PET-OMAD-S (machine-learned potential) gives BaPbTeSe (#160) a cell volume per atom of 34.7 Å³/atom.
GGA-PBE predicts that LiSnH3 (#99) (remark: doubtful: it relaxed to a cell whose proportions differ from the given one's by over 8%) has a cell volume per atom of 21.8 Å³/atom.
Measurements on unstrained NiCl2 (R-3m) find a volume of 20.31 Å³/atom (diffraction). rev-vdW-DF2 predicts that CdCl2-type nickel(II) chloride (#166) (biaxial ε∥ = -1%, (0001) plane) has a cell volume per atom of 19.2 Å³/atom.
r²SCAN predicts that Co4NiSi10 (#71) (biaxial ε∥ = +0.8%, (001) plane) has a cell volume per atom of 12.7 Å³/atom.
GGA-PBEsol gives HfZr2TaO8 (P-4m2) (-1% biaxial strain in the (100) plane) a cell volume per atom of 10.7 Å³/atom.
PBE+D3(BJ) gives BaInBO3F2 (#190) a cell volume per atom of 13.8 Å³/atom.
vdW-DF gives In3Ga3P4Sb2 (Cm) a cell volume per atom of 28.3 Å³/atom.
MACE-MPA-0 (machine-learned potential) gives KFe2Hg9 (#191) a cell volume per atom of 26.2 Å³/atom.
GGA-PBEsol gives Hf2Cr3N5 (I4/mmm) (remark: not the ground state) a cell volume per atom of 10.0 Å³/atom.
MACE-MPA-0 (machine-learned potential) gives AgAl7 (#47) a cell volume per atom of 16.6 Å³/atom.
In experiments on unstrained TaS2 (Fmm2), the volume is 35.06 Å³/atom (diffraction). vdW-DF-C09 predicts that TaS2 (tantalum disulfide) (#166) (biaxial ε∥ = -0.5%, (0001) plane) has a cell volume per atom of 18.4 Å³/atom.
GGA-PBE gives ordered Mg0.2Zn0.8O (#8) (biaxial ε∥ = -2.4%, (100) plane) a cell volume per atom of 12.1 Å³/atom.
GFN1-xTB (tight binding) predicts that Co3NiSi8 (#166) (ε_[11-20] = -0.5%, uniaxial) has a cell volume per atom of 13.9 Å³/atom.
PET-OMAD-S (machine-learned potential) predicts that ordered Si0.5Ge2.5N4 (#6) (ε_[010] = +1.6%, uniaxial) has a cell volume per atom of 12.1 Å³/atom.
GGA-PBEsol predicts that TiBi (#225) has a cell volume per atom of 22.9 Å³/atom.
Measurements on Cs (Im-3m) find a volume of 111.66 Å³/atom (78 K, diffraction). PBE+D3(BJ) gives bcc cesium a cell volume per atom of 116.3 Å³/atom.
MACE-MPA-0 (machine-learned potential) gives cubic perovskite SnHfO3 (under 3 GPa pressure) a cell volume per atom of 14.0 Å³/atom.
Measurements on Si3N4 (P63/m) at ambient pressure find a volume of 10.40 Å³/atom (295 K, diffraction). PET-MAD-S 1.6 (machine-learned potential) gives willemite-II silicon nitride (#220) (under 5 GPa pressure) a cell volume per atom of 9.4 Å³/atom.
GGA-PBE predicts that CaCo4Ga8 (#139) has a cell volume per atom of 14.6 Å³/atom.
Experimentally, AlAs (F-43m) has a volume of 22.67 Å³/atom (diffraction). GGA-PBE gives zinc-blende AlAs (F-43m) a cell volume per atom of 23.6 Å³/atom.
PET-OMAD-S+D3(BJ) (machine-learned potential) gives SrBaZr2O6 (#123) a cell volume per atom of 14.1 Å³/atom.
SCAN gives RbNi2As2 (I4/mmm) a cell volume per atom of 21.2 Å³/atom.
SevenNet-l3i5 (machine-learned potential) predicts that Ag2CuSb (#25) has a cell volume per atom of 18.5 Å³/atom.
PET-OMAD-S+D3(BJ) (machine-learned potential) gives PbSnAs2 (#160) (under 2 GPa pressure) a cell volume per atom of 29.3 Å³/atom.